## BaPbSn2O6 (No. 25), -3% biaxial strain parallel to (010)
SevenNet-l3i5 (machine-learned potential) results
strain energy: 23.96 meV per atom
mean biaxial stress (tension positive): -9.373 GPa

## Ba2PbWO6 (No. 12)
PET-OMAD-S+D3(BJ) (machine-learned potential) results
mean atomic volume: 16 Å³ per atom

## Sr2UNiO6 (No. 225)
PBEsol+SOC results
largest local spin magnetic moment μ_spin: 1.413 Bohr magnetons
maximum on-site orbital magnetic moment (absolute value): 0.182 Bohr magnetons

## Nb3InN (No. 63)
DFT (r2SCAN) results
density ρ: 8.444 g/cc
average distance from each atom to its closest neighbor: 2.298 angstrom
unit cell dimension a: 3.178 angstrom
lattice parameter b: 11.43 angstrom
c: 8.826 angstrom
mean In-site bond distance (CN = 8): 2.920 angstrom

## LiAgGa2Se4 (I-4)
HISS results
mean atomic volume: 24 Å³ per atom

## WSn2S5Se (Cm)
vdW-DF-cx results
DOS within ~0.2 eV of E_F: 0.237 states/eV per atom

## Lu3TlC (No. 221)
DFT-PBEsol results
E_form: -0.6 eV atom⁻¹

## infinite-layer LaNiO2, ε = +2.4% along [001], all other strain components zero
DFT-PBEsol results
remark: doubtful
strain energy: 5.625 meV per atom
σ (uniaxial, tension positive): 5.862 GPa

## Ta3W (No. 71)
hybrid DFT (HSE06) results
bulk modulus K: 229 GPa

## SnZnSe2, ultrathin sheet
DFT (r2SCAN) results
remark: doubtful
ionization energy: 5.5 eV

## CH3SiNO (No. 62), ε_biax = +2% in the (001) plane, all other strains zero
HSE06+D3 results
average distance from each atom to its closest neighbor: 1.349 angstrom
shortest bond length from N to its first coordination sphere: 1.192 angstrom
d_max from N to its first coordination shell: 1.192 angstrom

## Al6As3Sb2Bi (No. 12)
DFT (r2SCAN) results
DOS within ~0.4 eV of E_F: 0.363 states/eV per atom

## Nb6Cu7 (R-3m), on the lattice of Nb6Pt7
hybrid DFT (HSE06) results
DOS within ~0.4 eV of E_F: 0.627 states/eV per atom
spin polarisation of the electronic states near the Fermi level: -10.96 %
largest local spin magnetic moment μ_spin: 1.235 Bohr magnetons

## Cs2Zn2SbP (P-6m2)
DFT-PBEsol results
calculated band gap: 0.0 eV

## HgS (No. 156)
DFT (r2SCAN) results
mean atomic volume: 26 Å³ per atom
measured: HgS (F-43m): volume = 25.05 Å³/atom (diffraction)

## HfMn3Ga8 (P3m1), at 1.5 GPa
BLYP results
DOS within ~0.4 eV of E_F: 0.489 states/eV per atom
spin polarisation of the electronic states near the Fermi level: -7.20 %
largest local spin magnetic moment μ_spin: 3.540 Bohr magnetons